A sulfur dopant on a selenium site (S_Se) (site 2 of 5) in trigonal HfSn4Se10 (P-3m1, no. 164) (2.5% S substitution) was studied in DD-r2SCANH, where its calculated widest gap in the density of states around E_F equals 1.500 eV and its calculated E_LUMO − E_HOMO equals 1.500 eV.
Within PBEsol+SOC, post-perovskite MgGeO3 (Cmcm) is found to have a calculated widest gap in the density of states around E_F of 2.769 eV and a calculated E_LUMO − E_HOMO of 2.769 eV. As measured, MgGeO3 (Pbca) has an optical gap of 5.68 eV (polycrystal, 295 K, diffuse reflectance).